Within DFT (LDA), Co2NiSi6 [P-3m1] is found to have a DOS near E_F (about ±0.4 eV) of 0.241 states/eV per atom.
A (112̄0) slab of In₄NP₂As [R3m] (d_slab = 4.1 Å) was studied in DFT-PBE, where its electron affinity equals 3.85 eV.
Within HSE06@PBE, Li replacing Na (Li_Na) (9-fold site) in Na₆S₅O [P3] (1-in-18 replacement) is found to have a calculated widest gap in the density of states around E_F of 2.272 eV and a calculated energy separation between the highest filled and lowest empty states of 2.272 eV.
A neutral native Ga interstitial (Gaᵢ) in indium gallium aluminum nitride (InGaAl₂N₄) [Cm] (supercell size: 32 atoms, reference: pure elements) was studied in DFT (LDA) (remark: doubtful: it includes the strain energy of another functional's geometry), where its ΔE_f equals 6.82 eV.
Within DFT-PBEsol, a (110) slab of indium pyrosilicate [C2/m] (d_slab = 5.2 Å) is found to have an electron affinity of 5.24 eV.
Within RPBE, a sheet of PdPtTe2S2 is found to have an electron affinity of 3.68 eV.
alpha-dititanium trioxide was studied in DFT-PBE (remark: doubtful: it includes the strain energy of another functional's geometry), where its formation energy from the elements equals -2.89 eV atom⁻¹. Measurements on Ti2O3 (R-3c) find a formation enthalpy of -1521 kJ/mol (298 K, Kubaschewski thermochemical tables).
Within PET-OMat-S (machine-learned potential), CoCu intermetallic [P6̄m2] is found to have an elastic constant C44 of 48.66 GPa.
Within DFT-PBE, the (110) surface of Sc3Al2N5 [I4/mmm] (6.5 Å film) is found to have a VBM depth below vacuum of 3.66 eV.
A two-dimensional crystal of tin tantalum vanadium sulfide (SnTaVS₆) [P312] (layer count 1) was studied in PBE+D3(BJ), where its cleavage energy E_cl equals 0.46 J m⁻².
Sn substituting for Sc in ScGaO3 [R-3] (1 in 8) was studied in DFT-PBE, where its net spin magnetisation per cell equals 0.924 Bohr magnetons and its largest local magnetic moment (spin contribution) equals 0.292 Bohr magnetons.
Within DFT-PBEsol, a (101̄0) slab of omega-titanium (d_slab = 14.5 Å) is found to have a workfunction of 3.54 eV. Measurements on Ti (P63/mmc) find a work function of 4.33 eV (approximate).